{"compound": "Cs2AgFeCl6 double perovskite", "method": "r²SCAN", "remark": "not the ground state", "theoretical band gap [eV]": 0.7, "experimental value": "band gap 1.6 eV (cubic double perovskite, UV-Vis diffuse reflectance)"}
{"compound": "CaRhBi2", "space_group": "P4/nmm", "system": "(100) surface, 9.0 Å film", "method": "rev-vdW-DF2", "theoretical band gap [eV]": 0.0}
{"compound": "CaNiCN", "system": "(100)-oriented film, about 9 Å thick, orientation given in the ordered crystal's axes, with lead in place of the outermost calcium", "method": "PBEsol", "theoretical band gap [eV]": 0.0}
{"compound": "ordered Sn1.5Si0.5S3", "space_group": "R3, #146", "method": "QSGW", "theoretical band gap [eV]": 1.6}
{"compound": "CoPt2", "space_group": "I41/amd, #141", "system": "(0 0 1) surface plane, film thickness 17.2 Å", "method": "HSE06", "theoretical band gap [eV]": 0.0}
{"compound": "Mo4Rh5Zn", "space_group": "P4/mmm, #123", "system": "(1 0 1) surface plane, film thickness 10.8 Å", "method": "HSE06", "theoretical band gap [eV]": 0.0}
{"compound": "CsSnS3", "system": "(110)-oriented film, approx. thickness 7 Å, O instead of the outermost S", "method": "HISS", "theoretical band gap [eV]": 3.6}
{"compound": "Hf2Zr2NbN5", "space_group": "I4mm", "system": "(110) surface, 6.7 Å film", "method": "HSE03", "theoretical band gap [eV]": 0.0}
{"compound": "Pt2ZnSi", "space_group": "P21/m", "method": "r²SCAN", "theoretical band gap [eV]": 0.0}
{"compound": "Ta11Nb", "space_group": "Cmmm, #65", "system": "(0 1 0) surface plane, film thickness 7.0 Å", "method": "optPBE-vdW", "theoretical band gap [eV]": 0.0}
{"compound": "Y12SiGeTe6Se4", "space_group": "C2/m, #12", "method": "HSE06", "theoretical band gap [eV]": 0.0}
{"compound": "V3W3Mo2", "space_group": "Immm", "method": "mBEEF", "theoretical band gap [eV]": 0.0}
{"compound": "MgZrRh", "space_group": "P4/nmm, #129", "system": "(1 0 0) surface plane, film thickness 13.0 Å", "method": "r²SCAN", "theoretical band gap [eV]": 0.0}
{"compound": "VRh2Pt", "space_group": "Ama2, #40", "method": "r²SCAN", "theoretical band gap [eV]": 0.0}
{"compound": "Na2SrO2", "space_group": "P-3m1, #164", "system": "(11-20) surface plane, film thickness 7.5 Å", "method": "HISS+SOC", "theoretical band gap [eV]": 3.6}
{"compound": "Zr2TaSe6", "space_group": "C2/m, #12", "method": "LDA", "theoretical band gap [eV]": 0.0}
{"compound": "Y2HfAs3", "space_group": "C2/m, #12", "method": "PBEsol", "theoretical band gap [eV]": 0.0}
{"compound": "Rh3Ga", "space_group": "Pm-3m, #221", "system": "(1 1 1) surface plane, film thickness 13.1 Å", "method": "LDA", "theoretical band gap [eV]": 0.0}
{"compound": "KCaSbI6", "space_group": "P312, #149", "method": "EV93", "theoretical band gap [eV]": 2.8}
{"compound": "BaNiGa3", "space_group": "I4mm, #107", "system": "(1 0 0) surface plane, film thickness 8.8 Å", "method": "GAM", "theoretical band gap [eV]": 0.0}
{"compound": "W5Mo4", "space_group": "C2/m, #12", "system": "(1 0 0) surface plane, film thickness 14.1 Å", "method": "PBEsol", "theoretical band gap [eV]": 0.0}
{"compound": "NaBeP", "space_group": "P4/nmm, #129", "system": "(1 0 0) surface plane, film thickness 9.4 Å", "method": "N12-SX", "theoretical band gap [eV]": 1.9}
{"compound": "YNi2Cu", "space_group": "R-3m, #166", "method": "HSE06", "theoretical band gap [eV]": 0.0}
{"compound": "MoCo2Pt", "space_group": "I-4m2", "system": "(100) surface, 7.3 Å film", "method": "BLYP", "theoretical band gap [eV]": 0.0}
{"compound": "HfIrSn", "space_group": "F-43m, #216", "method": "HSE06", "theoretical band gap [eV]": 0.0}
{"compound": "Ba6IrO2", "space_group": "C2/m, #12", "method": "HSE12s", "theoretical band gap [eV]": 0.0}
{"compound": "Sr2CeO4", "space_group": "Pbam, #55", "system": "(1 0 0) surface plane, film thickness 12.1 Å", "method": "HSE06", "theoretical band gap [eV]": 3.3}
{"compound": "CrAs2", "space_group": "C2/m, #12", "method": "PBEsol+DMFT", "theoretical band gap [eV]": 0.0}
{"compound": "CsZnInP2", "space_group": "C2/m", "method": "HISS+SOC", "theoretical band gap [eV]": 1.9}
{"compound": "Co3Cu", "space_group": "R-3m, #166", "system": "(11-20) surface plane, film thickness 6.1 Å", "method": "AM05", "theoretical band gap [eV]": 0.0}
{"compound": "CsLiCdO2", "space_group": "P-1, #2", "system": "(0 1 0) surface plane, film thickness 16.9 Å", "method": "HSE06", "theoretical band gap [eV]": 2.6}
{"compound": "NbRuNiAl", "space_group": "F-43m, #216", "system": "(1 1 0) surface plane, film thickness 6.4 Å", "method": "LDA", "theoretical band gap [eV]": 0.0}